At the PBEsol level, Ru2NiSi2 [P3m1] shows a volume of 14.2 A^3/atom.
At the SevenNet-0+D3(BJ) (machine-learned potential) level, C15H15N3O2 [P-1] (under 2 GPa) shows a volume of 8.0 A^3/atom. In experiments on C15H15N3O2 (P-1) at ambient pressure, the volume is 9.46 Å³/atom (120 K, diffraction).
At the rVV10 level, CTe2 [Pa-3] shows a volume of 34.8 A^3/atom.
According to MS-B86bl, Hf3Ga2 [P4/mbm] has a volume of 19.0 A^3/atom.
According to r2SCAN, HfTiV2N4 [Pmm2] (uniaxial [001] strain of -0.8%) has a volume of 9.7 A^3/atom.
At the r²SCAN+D3(BJ) level, 3R-NbS2 [R3m] (uniaxial [11-20] strain of +3%) shows a volume of 19.6 A^3/atom.
According to r2SCAN, Ni2Ag2In5Bi [P3m1] (under 0.5 GPa) has a volume of 21.0 A^3/atom.
According to SevenNet-l3i5 (machine-learned potential), Pd3CoPtNi5 [Pm] (biaxially strained by -1.5% in the (001) plane) has a volume of 12.7 A^3/atom.
According to r2SCAN, Ti4CuNi [P4/mmm] has a volume of 14.8 A^3/atom.
According to r2SCAN, MoN [P63/mmc] (-0.5% biaxial strain in the (11-20) plane) has a volume of 9.9 A^3/atom. Measurements on unstrained MoN (P63mc) find a volume of 10.01 Å³/atom (diffraction).
According to PBEsol, Pt7Al [Fm-3m] (+1% uniaxial strain along [111]) has a volume of 14.9 A^3/atom.
At the PBEsol level, La4AsSe2S [Fmmm] shows a volume of 26.9 A^3/atom.
At the PBEsol level, Y2ScNi9 [R-3m] (at 4.5 GPa) shows a volume of 13.1 A^3/atom.
According to SevenNet-0 (machine-learned potential), YF3 [P63/mmc] has a volume of 12.0 A^3/atom. As measured, YF3 (Pnma) has a volume of 11.95 Å³/atom (diffraction).
At the HSE06 level, chalcopyrite AgGaTe2 (uniaxial [110] strain of -1%) shows a volume of 30.7 A^3/atom. Experiment gives unstrained AgGaTe2 (I-42d) a volume of 29.51 Å³/atom (diffraction).
According to SevenNet-l3i5 (machine-learned potential), Cd5BeS3Se3 [P3m1] has a volume of 26.1 A^3/atom.
At the r2SCAN level, UPd2Pb2 [I4/mmm] shows a volume of 24.2 A^3/atom.
At the PBEsol level, B3AlN2As2 [Pm] shows a volume of 10.9 A^3/atom.
At the r2SCAN level, Co2AgCuAl6 [P3m1] shows a volume of 14.6 A^3/atom.
According to r²SCAN+D3(BJ), C5H10N2O2 [C2/c] has a volume of 7.3 A^3/atom.
At the PBEsol level, Ti5Co6Ni [Immm] shows a volume of 12.1 A^3/atom.
At the PET-OMat-S (machine-learned potential) level, Ga2AlAs3 [I-4m2] (biaxially strained by -2.4% in the (001) plane) shows a volume of 23.1 A^3/atom.
According to rev-vdW-DF2, N [Cmcm] (under 3 GPa) has a volume of 15.1 A^3/atom.
According to MACE-MPA-0 (machine-learned potential), Fe8Li3ZnGe4 [I4/mmm] has a volume of 12.4 A^3/atom.